{"formula": "CaPb2", "sg": "P-3m1", "xc": "optB86b-vdW", "mean atomic volume [Å³/atom]": 32}
{"formula": "Cu2Ta4O11", "sg": "#167", "xc": "r2SCAN+U", "mean atomic volume [Å³/atom]": 12}
{"formula": "NaCuS2", "sg": "#12", "xc": "r²SCAN", "mean atomic volume [Å³/atom]": 21}
{"formula": "Ruddlesden-Popper Ba2SnO4", "sg": "#139", "xc": "r2SCAN+rVV10", "mean atomic volume [Å³/atom]": 16, "expt.": "volume 16.17 Å³/atom (diffraction)"}